Computed values

According to r2SCAN+rVV10, TaMo3Se2S6 (space group Pmm2) has a width of hyperbolic range of 0.11 eV and a mean interband ε2 from 800 to 2500 nm of 3.5.
According to r2SCAN+U, CoRuF6 (space group R-3) has an electron mass (in the ab plane) of 17 m_e and an electron mass (along c) of 36 m_e.
According to r2SCAN, Sn2CrZr6 (space group P-62m) has a resistivity times mean free path along worst axis of 52.5 ×10⁻¹⁶ Ω m².
At the r2SCAN level, Zn6CuNi2 (space group P-3m1) shows a width of hyperbolic range of 0.00 eV and a mean interband ε2 from 800 to 2500 nm of 14.
According to r2SCAN+rVV10 shifted to the HSE06 gap, SnTlLiSe2 (space group C2/m) has a refractive index at 589 nm (perpendicular to the ab plane) of 3.25, a refractive index at 589 nm (along b) of 3.96 and a refractive index at 589 nm (along a) of 4.69.
At the r2SCAN level, Zn7Pt4Ba3 (space group C2/m) shows a reflectance (450 nm) of 46 %, a reflectance (550 nm) of 55 %, a reflectance (633 nm) of 54 % and a reflectance (650 nm) of 54 %.
According to r2SCAN+U, Rh3NiK2F12 (space group R-3m) has a volume of 16 Å³/atom.
At the r2SCAN+U+rVV10 level, Ni3MgF8 (space group R-3m) shows a gap slope with pressure of -15.3 meV/GPa, a calculated gap slope with log volume of 0.64 eV, a calculated least direct gap slope with log volume of -0.12 eV, a log moment slope with log volume of 0.00 and a hydrostatic bulk modulus of 41.8 GPa.
At the r2SCAN level, ScNiRhAl (space group F-43m) shows a colour CIELAB (L*) of 68, a colour CIELAB (a*) of 0.00, a colour CIELAB (b*) of -3 and a colour CIELAB (C*) of 3.
At the r2SCAN level, Bi3W2SbO12 (space group P1) shows an electrons per atom (filled shells, Sb 5s) of 1.6, a band centre from the valence band top (filled shells, Sb 5s) of -5.72 eV, an electrons per atom (filled shells, Sb 5p) of 1.4, a band centre from the valence band top (filled shells, Sb 5p) of -3.54 eV, an electrons per atom (filled shells, O 2p) of 4.9 and a band centre from the valence band top (filled shells, O 2p) of -3.19 eV.
At the r2SCAN+U level, manganese(II) orthophosphate (space group P2_1/c) shows a volume of 14 Å³/atom. As measured, it has a volume of 12.00 Å³/atom (diffraction).
According to r2SCAN, MgAl2O4 (space group Imma) has a hole mass (along a) of 0.73 m_e, a hole mass (along c) of 5.1 m_e and a hole mass (along b) of 18 m_e.
According to r2SCAN+rVV10, LaSbOTe2 (space group P4/nmm) has a mean Bader basin volume (La) of 20.3 Å³, a mean Bader basin volume (Sb) of 26.1 Å³, a mean Bader basin volume (O) of 13.7 Å³ and a mean Bader basin volume (Te) of 39.8 Å³.
At the r2SCAN level, MgNi5Zn4 (space group P4/mmm) shows a states at the Fermi level per eV per atom of its element (Ni 3d) of 0.33 and a states at the Fermi level per eV per atom of its element (Zn 3d) of 0.009.
At the r2SCAN level, ZnSr2Si3 (space group Fmmm) shows a mean interband ε2 from 800 to 2500 nm of 14.
At the r2SCAN shifted to the HSE06 gap level, Sc2MnRb2S6 (space group C2/m) shows a refractive index at 589 nm (nearly perpendicular to the ab plane) of 2.48, a refractive index at 589 nm (along b) of 2.82 and a refractive index at 589 nm (at 9° from a) of 2.93.
At the r2SCAN level, YSc2Ga (space group P4/mmm) shows a site moments (Y) of 0.09 μB and a site moments (Sc) of 0.08 μB.
At the r2SCAN level, Zn3Cu8Ca (space group P3m1) shows a states at the Fermi level per eV per atom of its element (Ca 3d) of 0.34, a states at the Fermi level per eV per atom of its element (Cu 3d) of 0.082 and a states at the Fermi level per eV per atom of its element (Zn 3d) of 0.006.
According to r2SCAN+U+rVV10, MnAg2RbCl6 (space group P-1) has an electron mass (at 9° from [1−10]) of 5.1 m_e and an electron mass (at 9° from [110]) of 37 m_e.
According to r2SCAN+rVV10, C7H2F4N2O (space group P21/c) has an electron mass (at 13° from the normal to the ab plane) of 0.69 m_e, an electron mass (along b) of 0.71 m_e and an electron mass (at 13° from a) of 0.80 m_e.
According to r2SCAN, Al6Ti7 (space group R-3m) has a mean Bader basin volume (Ti) of 14.2 Å³ and a mean Bader basin volume (Al) of 19.1 Å³.
At the r2SCAN level, HoPmNa2S4 (space group P2/m) shows an electron density of states mass of 0.95 m_e, an effective density of conduction states at 300 K of 2.3e+19 per cm³, a distance to the next conduction band of 0.04 eV, a hole mass of 1.2 m_e, a hole density of states mass of 2.4 m_e and an effective density of valence states at 300 K of 9.1e+19 per cm³.
At the HSE06 level, AgTmTe2 (space group P-42_1m) (remark: 4f levels left out) shows a calculated least direct gap of 1.44 eV, a calculated band gap with spin-orbit coupling of 1.34 eV and a calculated least direct gap with spin-orbit coupling of 1.38 eV.
At the r2SCAN+rVV10 level, C16H36Ag2N8O8 (space group P-1) shows an elastic constant (C11) of 57.5 GPa, an elastic constant (C12) of 12.5 GPa, an elastic constant (C13) of 17.6 GPa, an elastic constant (C22) of 29.8 GPa, an elastic constant (C23) of 10.1 GPa and an elastic constant (C33) of 18.9 GPa.
At the r2SCAN+rVV10 level, LaAgSe2 (space group P-421m) shows a mean Bader charge (Ag) of 0.27 e, a mean Bader charge (La) of 1.86 e and a mean Bader charge (Se) of -1.07 e.
According to r2SCAN+rVV10, AcSrRbCl6 (space group P-31c) has a mean Bader basin volume (Rb) of 29.1 Å³, a mean Bader basin volume (Sr) of 19.0 Å³, a mean Bader basin volume (Ac) of 24.9 Å³ and a mean Bader basin volume (Cl) of 39.2 Å³.
According to r2SCAN, Bi4Ir2O11 (space group P-1) has an energy above hull of 17 meV/atom, a cohesive energy of 4.32 eV/atom, a density of 9.81 g/cm³ and a formation energy with spin-orbit coupling of -1.010 eV/atom.
At the r2SCAN level, PtNi4Sc (space group F-43m) shows a site moments (Sc) of -0.12 μB, a site moments (Ni) of 0.53 μB and a site moments (Pt) of 0.16 μB.
According to r2SCAN, Co2Pd2Pt5 (space group P-1) has an elastic constant (C44) of 67.3 GPa, an elastic constant (C55) of 80.4 GPa, an elastic constant (C66) of 78.8 GPa, an elastic constant (C14) of 0.5 GPa, an elastic constant (C15) of -21.8 GPa and an elastic constant (C16) of -2.7 GPa.
According to r2SCAN, AlPdCa2O6 (space group P2_1/c) has a net moment of 0.0 μB/atom.
At the r2SCAN level, Ga2Cu3Mg2 (space group C2/m) shows a field gradient Vzz (Mg) of -0.53 ×10²¹ V/m², a field gradient's asymmetry (Mg) of 0.69, a quadrupole coupling size (Mg) of 2.55 MHz, a highest NQR line (Mg) of 0.711 MHz, a field gradient Vzz (Ga) of -5.49 ×10²¹ V/m² and a field gradient's asymmetry (Ga) of 0.84.
At the r2SCAN level, HfRhCa2O6 (space group P2_1/c) shows an energy of formation of -2.7 eV/atom.